Calculations on Ta5TiC6 (No. 164) with DFT-PBE (remark: doubtful: it includes the strain energy of another functional's geometry) yield a formation enthalpy of -0.72 eV/atom.
With DFT-PBE, we obtain for Pb2CdTe3 (No. 164) (remark: doubtful: the gap is so narrow that the bands may be inverted) a hole effective mass (harmonic mean over directions) of 0.444 mₑ.
Measurements on AuMn (body-centred tetragonal, c/a < 1, P4/mmm) find an ordered moment of 4.2 μB (for Mn). With DFT-PBE, we obtain for AuMn (No. 221) (remark: not the ground state) a DOS near E_F (about ±0.2 eV) of 0.570 states/eV per atom, a ⟨v_F⟩ of 6.623 10⁵ m/s, a spin polarization near E_F of -45.69 % and a largest on-site spin moment of 3.932 μ_B.
Calculations on AlCuCl2Br2 (No. 8) (uniaxial [010] strain of -1%) with DFT (LDA) (remark: doubtful) yield a hole effective mass (harmonic mean over directions) of 2.159 mₑ.
Calculations on Al6TaTi (No. 12) with DFT-PBEsol yield an atomic volume of 15.6 Å^3/atom.
With PW91, we obtain for MoNb4N5 (No. 166) (external pressure of 20 GPa) (remark: doubtful) a DOS near E_F (about ±0.2 eV) of 0.457 states/eV per atom.
Calculations on HgPt3 (No. 221) (+1.6% isotropic strain within the (111) plane) with DFT-r2SCAN yield an atomic volume of 16.6 Å^3/atom.
As measured, unstrained HfO2 (amorphous) has a band gap of 5.7 eV (electron energy loss spectroscopy). With GW (G0W0@PBE), we obtain for HfO2 (P42/nmc) (+3% uniaxial strain along [001], other dimensions held) a theoretical band-gap energy of 6.35 eV.
Calculations on silica (No. 15) (uniaxial [010] strain of -4.5%, laterally clamped) with MACE-MPA-0+D3(BJ) (machine-learned potential) yield an E_strained − E_unstrained of 7.472 meV per atom and an axial stress under uniaxial loading (tensile positive) of -3.768 GPa.
Calculations on Ti2PN (P4/mmm) (at 12 GPa) with DFT-PBE yield an atomic volume of 11.9 Å^3/atom.
Calculations on SnGe (No. 44) (uniaxial [010] strain of +3.6%) with PET-OMAD-S (machine-learned potential) yield an E_strained − E_unstrained of 6.823 meV per atom and an axial stress under uniaxial loading (tensile positive) of 2.017 GPa.
Calculations on CrHfN2 (No. 187) with DFT-PBEsol yield an atomic volume of 9.9 Å^3/atom.
With DFT-PBEsol, we obtain for GeSiCSn (No. 160) ([1-100]–[11-20] shear strain: +1.5%) an average distance from each atom to its closest neighbor of 2.091 angstrom, a minimum first-shell distance around Si of 1.889 angstrom and a maximum distance from Si to its first-shell neighbors of 1.889 angstrom.
With DFT-PBEsol, we obtain for CrMoB8 (No. 12) (external pressure of 6 GPa) a DOS near E_F (about ±0.2 eV) of 0.097 states/eV per atom.
Calculations on CaCu5 (P6/mmm) with DFT-PBE yield a DOS near E_F (about ±0.2 eV) of 0.428 states/eV per atom.
As measured, PbS (Fm-3m) has a longitudinal speed of sound of 3450 m/s (300 K, ultrasonic pulse-echo), a transverse speed of sound of 1910 m/s (NaCl type) and a Debye temperature of 227 K (200 K, calorimetric). With DFT (LDA), we obtain for galena (lead sulfide) a polycrystalline longitudinal elastic wave velocity v_l of 3.743 km s⁻¹, a transverse wave speed c_T in a polycrystalline solid of 2.089 km s⁻¹ and a Debye temperature from elastic constants of 237.4 K.
With DFT (LDA), we obtain for Mg2SSe (No. 115) a theoretical E_g^dir of 2.742 eV.
Calculations on SnGeSi2O8 (No. 6) (-2% isotropic strain within the (001) plane) with HSE06@PBE yield a theoretical E_g^dir of 4.487 eV.
Calculations on Hf2S3Te (P3m1) with optB88-vdW yield an atomic volume of 24.7 Å^3/atom.
In experiments on BN (F-43m), the volume is 5.91 Å³/atom (diffraction). With rev-vdW-DF2, we obtain for boron nitride (No. 42) an atomic volume of 8.9 Å^3/atom.
When unstrained TiC (Fm-3m) is measured, the longitudinal speed of sound is 10.09 km/s (ceramic, 96% dense, pulse-echo ultrasonic), the transverse speed of sound is 6.1 km/s (ceramic, 96% dense, pulse-echo ultrasonic) and the Debye temperature is 935 K (300 K). With MACE-MPA-0 (machine-learned potential), we obtain for titanium carbide (No. 225) (same cell size and shape as TiN) a polycrystalline longitudinal elastic wave velocity v_l of 11.41 km s⁻¹, a transverse wave speed c_T in a polycrystalline solid of 6.773 km s⁻¹ and a Debye temperature from elastic constants of 1053 K.
With DFT-PBE, we obtain for Sn2GeSi (Pmm2) (-1% biaxial strain in the (001) plane) a theoretical band-gap energy of 0.00 eV.
Calculations on CoSc6Te2 (No. 189) with DFT-PBEsol yield an atomic volume of 20.8 Å^3/atom.
With WC, we obtain for BaMo6S8 (R-3) (-1.6% biaxial strain in the (0001) plane) (remark: doubtful) a DOS near E_F (about ±0.4 eV) of 0.458 states/eV per atom.